First-principles data

| Crystal | Space group | Functional | Result | observed |
|---|---|---|---|---|
| Cu2GeS3TeZn | Cm, #8 | HSE06 hybrid DFT | theoretical lowest direct bandgap 1.13 eV; theoretical SOC-corrected band gap 1.11 eV | - |
| Cs3F6Y | I4/mmm, #139 | HSE06 hybrid DFT | theoretical lowest direct bandgap 7.32 eV | - |
| CsNa2P | Pmmn, #59 | HSE06 hybrid DFT | theoretical lowest direct bandgap 1.08 eV | - |
| Se4TeZn5 | I-4, #82 | r2SCAN meta-GGA | theoretical lowest direct bandgap 1.80 eV | - |
| PbGe(BO3)2 | R-3 | HSE06 hybrid DFT | theoretical lowest direct bandgap 6.03 eV; theoretical SOC-corrected band gap 5.18 eV | - |
| Al2O11Te4 | Pc, #7 | HSE06 hybrid DFT | theoretical lowest direct bandgap 4.19 eV; theoretical SOC-corrected band gap 4.05 eV; mass density 5.02 g/cm^3; E_hull (compound itself excluded from the hull) 0 meV atom⁻¹ | - |
| Ga3InSe4 | P63mc, #186 | HSE06 hybrid DFT | theoretical lowest direct bandgap 1.67 eV | - |
| Fe3O4 | Imma | r2SCAN+U | theoretical lowest direct bandgap 0.58 eV | - |
| Zn3V2O8 | Cmce | r2SCANh | theoretical lowest direct bandgap 4.12 eV; mass density 4.94 g/cm^3; E_hull (compound itself excluded from the hull) 1 meV atom⁻¹ | band gap = 2.96 eV (powder, UV-vis absorption edge with integrating sphere), density = 5000 kg/m³ |
| BaCl2F2Pb | P4mm, #99 | HSE06 hybrid DFT | theoretical lowest direct bandgap 5.35 eV | - |
| magnesium tantalate (MgTa2O6) | Pnma, #62 | HSEsol | theoretical lowest direct bandgap 5.29 eV; mass density 7.95 g/cm^3; E_hull (compound itself excluded from the hull) 62 meV atom⁻¹ | MgTa2O6 (P42/mnm): optical gap = 4.28 eV (at an unstated temperature, from the absorption edge in transmission, on a single crystal) |
| Mg2O3Zn | Cmc21, #36 | HSE06 hybrid DFT | theoretical lowest direct bandgap 4.30 eV | - |
| W2TeS3 | P3m1 | HSE06 hybrid DFT | theoretical lowest direct bandgap 1.44 eV | - |
| Li2FeSiO4 | Pmn21 | r2SCANh | theoretical lowest direct bandgap 2.91 eV; mass density 3.31 g/cm^3; E_hull (compound itself excluded from the hull) -2 meV atom⁻¹ | - |
| barium nickel tungstate (Ba2NiWO6) | Fm-3m, #225 | HSE06 hybrid DFT | theoretical lowest direct bandgap 4.72 eV; mass density 7.76 g/cm^3; E_hull (compound itself excluded from the hull) -23 meV atom⁻¹ | band gap = 3.2 eV (powder, UV-visible diffuse reflectance) |
| rock-salt strontium oxide | - | r2SCANh | theoretical lowest direct bandgap 4.69 eV; mass density 5.03 g/cm^3 | smallest direct gap = 5.79 eV (NaCl type, single crystal, 2 K, direct gap at X point), density = 4.99 g/cm³ (rock salt, 300 K, X-ray density) |
| CdIn2GeAs4 | I-42m | HSE06 hybrid DFT | theoretical lowest direct bandgap 0.47 eV; theoretical SOC-corrected band gap 0.38 eV | - |
| CrO6ScTe | P-31c, #163 | HSE06 hybrid DFT | theoretical lowest direct bandgap 4.20 eV; theoretical SOC-corrected band gap 4.09 eV | - |
| AgCsN2O6 | C2/m, #12 | HSE06 hybrid DFT | theoretical lowest direct bandgap 4.51 eV | - |
| Ba6S8Zr | Fm-3m, #225 | HSE06 hybrid DFT | theoretical lowest direct bandgap 3.17 eV; theoretical SOC-corrected band gap 3.13 eV; mass density 3.94 g/cm^3; E_hull (compound itself excluded from the hull) 18 meV atom⁻¹ | - |
| Ba6O8Th | Fm-3m, #225 | HSE06 hybrid DFT | theoretical lowest direct bandgap 4.07 eV; theoretical SOC-corrected band gap 3.83 eV; mass density 5.97 g/cm^3; E_hull (compound itself excluded from the hull) 21 meV atom⁻¹ | - |
| Sr3Ta2O8 | R-3m | r2SCANh | theoretical lowest direct bandgap 5.70 eV; mass density 6.14 g/cm^3; E_hull (compound itself excluded from the hull) 100 meV atom⁻¹ | - |
| BeAl2S4 | I-4 | HSE06 hybrid DFT | theoretical lowest direct bandgap 3.96 eV | - |
| magnesioferrite (magnesium ferrite) | - | r2SCAN meta-GGA | theoretical lowest direct bandgap 1.45 eV | - |
| GeS4Tl4 | Cc, #9 | HSE06 hybrid DFT | theoretical lowest direct bandgap 2.47 eV | - |
| K2CuSb | Cmcm | HSE06 hybrid DFT | theoretical lowest direct bandgap 1.98 eV | - |
| Ba4In2Te2Se5 | Imm2 | HSE06 hybrid DFT | theoretical lowest direct bandgap 2.26 eV | - |
| LuO9Ta3 | P21/m, #11 | HSE06 hybrid DFT | theoretical lowest direct bandgap 5.11 eV; theoretical SOC-corrected band gap 4.93 eV | - |
| scheelite-type ScVO4 | I41/a | r2SCAN meta-GGA | theoretical lowest direct bandgap 2.77 eV | ScVO4 (I41/amd): optical gap = 3.49 eV (77 K, lowest band of the luminescence excitation spectrum) |
| AgAsIn2S2 | I-4m2, #119 | HSE06 hybrid DFT | theoretical lowest direct bandgap 0.80 eV; mass density 5.07 g/cm^3; E_hull (compound itself excluded from the hull) 27 meV atom⁻¹ | - |
| K5AuCl4 | C2/m | HSE06 hybrid DFT | theoretical lowest direct bandgap 3.96 eV | - |
| rhombohedral yttrium oxyfluoride | - | HSE06 hybrid DFT | theoretical lowest direct bandgap 6.66 eV | band gap = 7.2 eV (powder) |